Computed values

| Formula | Symmetry | Case | Method | Remark | Result | measured |
|---|---|---|---|---|---|---|
| CuGePO | No. 160 | - | r2SCAN+SOC | - | volume 15.7 Å³ per atom | - |
| VGeO₄ | No. 82 | -1% uniaxial strain along [001] | MS-PBEl | - | calculated band gap 0.68 eV | - |
| K₂ThSnSe₂S₂ | No. 10 | - | DFT (PBEsol) | - | mean electronic relative permittivity 6.378; long-wavelength refractive index (mean over directions) 2.526 | - |
| Sr3LaFe4C4 | I4mm | - | DFT (PBEsol) | - | density 5.376 g/cm³; mean distance to the nearest neighbour 2.262 Å; lattice constant a 4.912 Å; lattice constant c 17.24 Å; mean distance from the Sr site to its 13 nearest neighbours 3.194 Å | - |
| ZrMo2O8 | C2/m | +2.25% shear strain between [100] and [010] | DD-r2SCANH | - | calculated smallest direct gap 5.492 eV | - |
| ZrV₂ | No. 139 | - | HSE06 hybrid DFT | - | volume 16.5 Å³ per atom | ZrV2 (Fd-3m): volume 17.15 Å³/atom (diffraction) |
| PtIn₄ | No. 221 | on the lattice of CoIn4 | r2SCAN-L | - | density of states within about 0.2 eV of the Fermi level 0.455 states/eV per atom | - |
| Ca3CdF8 | Pm-3m | - | DFT (PBEsol) | - | bulk modulus 93 GPa | - |
| TiN (titanium(III) nitride) | - | - | HSE06 hybrid DFT | - | density of states within about 0.2 eV of the Fermi level 0.321 states/eV per atom; mean Fermi velocity 9.259 10⁵ m/s | - |
| Sr₄Sb₂O | No. 107 | - | HSE06 hybrid DFT | - | calculated smallest direct gap 1.679 eV; hole mass (harmonic mean over directions) 0.302 m_e | - |
| ScInN₂ | No. 160 | - | rSCAN | - | mean electron mass 0.22 electron masses | - |
| GaAl₂As₃ | No. 20 | - | DFT (PBEsol) | doubtful | mean electron mass 0.14 electron masses | - |